According to r²SCAN+D3(BJ), Hf2Sn2S5Se3 [P3m1] has a mh* (harmonic average over directions) of 0.348 m_0. According to HSE03, TaCo7 [Fm-3m] has a max. atomic spin moment ms of 1.895 μB. According to evGW@r²SCAN, cubic perovskite potassium manganese chloride (-3% biaxial strain in (111), no Poisson relaxation) has a theoretical band gap Eg of 7.15 eV. According to HSE06 hybrid DFT, beta-zirconium monosilicide has an average volume per atom of 17.4 Å³/atom. When it is measured, the volume is 17.49 Å³/atom (diffraction). According to GAM, YAu2Al2 [I4/mmm] (remark: doubtful: it relaxed to a cell whose proportions differ from the given one's by over 8%) has a theoretical band gap Eg of 0.00 eV. According to MACE-MPA-0 (machine-learned potential), KFeTa2O6 [Fm-3m] (remark: not the ground state; without LO-TO splitting) has an ω_max(Γ) of 855 cm-1. According to r²SCAN+D3(BJ), In2Ga4SeS5 [Cm] (+3.6% shear strain between [010] and [100]) has an electron effective mass m* of 0.20 m_0. At the DFT-LDA level, C3H6N8 [P-1] (at 4 GPa) shows a mh* (harmonic average over directions) of 2.785 m_0.